DFT results

Measurements on CsVCl3 (P63/mmc) find an ordered moment of 1.97 μB (for V, extrapolated to 0 K, by neutron scattering). We ran r²SCAN+U+rVV10 on CsVCl₃ (No. 194) and found that its maximum local magnetic moment is 2.44 Bohr magnetons and its Js is 0.00 T.